Simulation summary

Task: estimate the PET-MAD-S 1.6 (machine-learned potential) result for cubic MoLaRa2O6 [Fm-3m, No. 225] ((001) in-plane biaxial strain of -1.5%).
Answer: lowest ω_opt(Γ) (< 0 if imaginary) -58.48 cm⁻¹

Q: What does DFT-PBEsol give for tetragonal Ga2NiFe5 [I4/mmm, No. 139] ((100) in-plane biaxial strain of -2%) (remark: without LO-TO splitting)?
A: The highest Γ-point phonon frequency is 338 cm⁻¹.

Q: What does DFT (r2SCAN) give for orthorhombic Sr3BaSbBr5 [Imm2, No. 44] ((010) in-plane biaxial strain of -2.4%, no out-of-plane cell relaxation)?
A: The ⟨d_NN⟩ is 3.104 angstrom, the min. Sb–1NN distance is 3.197 angstrom and the maximum first-shell bond length around antimony is 3.370 angstrom.

Q: What does r2SCANh give for trigonal VMgCaI6 [P312, No. 149] ((0001) in-plane biaxial strain of +2%, no out-of-plane cell relaxation)?
A: The magnetic moment per atom is 0.33 Bohr magnetons per atom.

Task: estimate the MACE-MPA-0 (machine-learned potential) result for L12 MnNi3 [Pm-3m] (-1.6% biaxial strain in the (001) plane).
Answer: average volume per atom 11.3 Å3/atom
As measured, unstrained MnNi3 (Pm-3m) has a volume of 11.60 Å³/atom (diffraction).

Task: estimate the hybrid DFT (HSE06) result for tetragonal CdAg2I4 [P-42m, No. 111].
Answer: a-axis length 6.600 angstrom, unit-cell parameter c 6.364 angstrom, density ρ 5.006 g/cm^3 and ⟨d_NN⟩ 2.834 angstrom

Q: What does DFT-PBEsol give for monoclinic SnPbTeSe [P21/m, No. 11] ([100]–[010] shear strain: +3.6%) (remark: without LO-TO splitting)?
A: The highest Γ-point phonon frequency is 125 cm⁻¹.

Q: What does hybrid DFT (HSE06) give for tetragonal PbCs2F2Cl2 [I4/mmm, No. 139]?
A: The average volume per atom is 30.7 Å3/atom.

Q: What does r2SCANh give for In2SSe2 [Cm]?
A: The calculated band gap is 1.80 eV.

Q: What does DFT (r2SCAN) give for rhombohedral ScTlF6 [R-3, No. 148] (remark: doubtful: two programs disagree under PBEsol)?
A: The a-axis length is 5.369 angstrom and the unit-cell parameter c is 14.71 angstrom.

Task: estimate the DFT (r2SCAN) result for trigonal Si3C [P3m1, No. 156] (at 10 GPa).
Answer: ρλ perpendicular to the c-axis 16.28 10⁻¹⁶ Ω m² and ρ_0 × λ (∥ c) 33.89 10⁻¹⁶ Ω m²

Q: What does BEEF-vdW give for tetragonal CuPtMg4 [I422, No. 97]?
A: The average volume per atom is 18.8 Å3/atom.